First-principles data

Task: estimate the PET-OMAD-S (machine-learned potential) result for W₂MoGe₃Si₃ (space group Amm2, orthorhombic).
Answer: bulk modulus B 196 GPa

Q: What does EAM (force field) give for Ni₁₀TiTa (space group C2/m, monoclinic)?
A: The bulk modulus B is 179 GPa.

Task: estimate the PBEsol result for KRbSe₅ (space group Cm, monoclinic).
Answer: bulk modulus B 20 GPa

Task: estimate the rVV10 result for SnGeO₃ (space group P2₁/c, monoclinic).
Answer: bulk modulus B 22 GPa

Q: What does PBEsol give for ZnCu₂CaBa₂O₆ (space group P4/mmm, tetragonal)?
A: The bulk modulus B is 88 GPa.

Q: What does PBEsol give for Al₂MoNb₃C₂ (space group P3m1, trigonal)?
A: The bulk modulus B is 190 GPa.

Q: What does r2SCAN give for AlRuBa₂O₆ (space group Fm3̄m, cubic) (remark: not the ground state)?
A: The bulk modulus B is 175 GPa.

Q: What does PET-OMAD-S (machine-learned potential) give for Ru4Ir5 (space group I4/mmm)?
A: The bulk modulus B is 350 GPa.

Task: estimate the SevenNet-0 (machine-learned potential) result for Sn₃ZrZn₂O₁₀ (space group Cm, monoclinic).
Answer: bulk modulus B 137 GPa

Task: estimate the PBEsol result for chalcopyrite CdSiSb₂.
Answer: bulk modulus B 51 GPa

Q: What does PBEsol give for Cu₅Ni₄ (space group I4/mmm, tetragonal)?
A: The bulk modulus B is 195 GPa.

Q: What does PET-MAD-S 1.6 (machine-learned potential) give for Fr2MgS2 (space group Ibam)?
A: The bulk modulus B is 23 GPa.

Q: What does PET-OMat-S (machine-learned potential) give for GaAl₂InP₃As (space group Pm, monoclinic)?
A: The bulk modulus B is 70 GPa.

Q: What does MACE-MPA-0 (machine-learned potential) give for AlGaSiO5 (space group Cmc21)?
A: The bulk modulus B is 209 GPa.

Q: What does PET-MAD-S 1.6 (machine-learned potential) give for AlIn₄PAs₄ (space group I4̄m2, tetragonal)?
A: The bulk modulus B is 60 GPa.

Q: What does SevenNet-l3i5 (machine-learned potential) give for Mo2GaC (space group R3m)?
A: The bulk modulus B is 170 GPa.

Task: estimate the MACE-MPA-0 (machine-learned potential) result for Pt₁₄CrNb (space group P1̄, triclinic).
Answer: bulk modulus B 248 GPa

Q: What does PBEsol give for BiNiTe (space group P3m1, trigonal)?
A: The bulk modulus B is 57 GPa.

Task: estimate the PBEsol result for Al₅CuPtSr (space group Imm2, orthorhombic).
Answer: bulk modulus B 87 GPa

Q: What does MACE-MPA-0 (machine-learned potential) give for Al₃Ni₃Co (space group Imm2, orthorhombic)?
A: The bulk modulus B is 153 GPa.

Task: estimate the PBEsol result for Li2ZnSiSe2Te2 (space group C2).
Answer: bulk modulus B 36 GPa

Q: What does PBEsol give for ZrS₂ (space group Fd3̄m, cubic)?
A: The bulk modulus B is 42 GPa.
Experimentally, ZrS2 (P-3m1) has a bulk modulus of 32.7 GPa (powder, synchrotron XRD without pressure medium).

Q: What does PET-OMat-S (machine-learned potential) give for Mg2Ni10As3P (space group C2)?
A: The bulk modulus B is 137 GPa.

Task: estimate the PBEsol result for HgCd3S4 (space group Amm2).
Answer: bulk modulus B 61 GPa